Calculated properties

1. Co2Ni3 (space group I4/mmm): EAM (force field) Hill shear modulus 90.75 GPa, modulus of elasticity (Hill average) 234.5 GPa, elastic constant C11 286.6 GPa, elastic constant C12 111.1 GPa, elastic constant C13 142.2 GPa, elastic constant C33 342.4 GPa [observed: Co0.4Ni0.6 (alloy, Fm-3m): Young's modulus = 199.07 GPa (film, electrodeposited)]
2. intermetallic Co3PdNi (space group R3m, rhombohedral), Co-site Fe (Fe_Co) (next to 9 Co and 3 Ni), 16.7% Fe substitution: PBEsol lattice parameter a 2.546 angstrom, unit-cell edge length c 30.72 angstrom, average bond length at the dopant site (12 nearest neighbors) 2.511 angstrom, volume change per atom 0.639 %
3. yttrium zirconium nitride YZrN2 (space group R-3m, rhombohedral): HSE06 (remark: doubtful: it includes the strain energy of another functional's geometry) E_form -1.87 eV/atom
4. intermetallic Au2AgZn(11-20) surface (space group R-3m, rhombohedral), 13.1-Å-thick slab: SG4 calculated band-gap energy 0.00 eV
5. intermetallic AuSn (space group Pnma, orthorhombic): PET-OMat-S (machine-learned potential) atomic volume 22.7 Å³ per atom [observed: AuSn (P63/mmc): volume = 22.35 Å³/atom (diffraction)]
6. intermetallic Ag8Al(001) surface (space group I4/mmm, tetragonal), 6.1-Å-thick slab: r²SCAN+SOC (remark: doubtful: the k-mesh, or the interpolation on it, may be too coarse) DOS near EF (about ±0.2 eV) 0.290 states/eV per atom
7. Cd5 Hg1 S3 Se3 (space group Cm, monoclinic): PET-OMAD-S (machine-learned potential) Hill shear modulus 14.96 GPa, modulus of elasticity (Hill average) 41.14 GPa, maximum phonon frequency at Γ (simulation cell) 269.5 1/cm, enthalpy of mixing ΔH_mix from the R3m end members Hg2SSe and Cd2SSe 4.511 meV atom⁻¹, Poisson's ratio (Voigt–Reuss–Hill average) 0.375, isotropic aggregate VP 3.615 km s⁻¹
8. intermetallic ZrNi5Al4(110) surface (space group P4/mmm, tetragonal), 4.1-Å-thick slab: r²SCAN+rVV10 (remark: doubtful) DOS near EF (about ±0.2 eV) 0.577 states/eV per atom